Crystal, Space group, System, Theory, Calculated band-gap energy [eV], expt.
Hf3GeO8, P-43m, +2% biaxial strain in the (111) plane, PBEsol, 4.26, -
NaLi3H8N4, C2, -, HSE06, 4.17, -
ordered Al0.5Ga1.5O3, Cm, -0.75% isotropic strain within the (001) plane, HSE06@PBE, 4.57, "Al0.5Ga1.5O3 (alloy, monoclinic beta, C2/m): band gap = 5.15 eV (film, XPS energy loss onset)"
cuprite Cu2O, -, -, r²SCANh, 1.68, "band gap = 2.17 eV (300 K, direct)"
fluorite CaF2, -, -1% isotropic strain within the (001) plane, HSE06@PBE, 9.53, unstrained CaF2 (Fm-3m): band gap = 12.6 eV
Sr3HfTi2O9, P4/mmm, -, HSE06, 3.19, -
SiC5, P3m1, -, GW (G₀W₀@PBE), 2.38, -
wurtzite ZnTe, P63mc, -, HSE06@PBE, 2.25, "ZnTe (P63mc): band gap = 2.3 eV (nanostructure, micro-photoluminescence of single nanowires at room temperature)"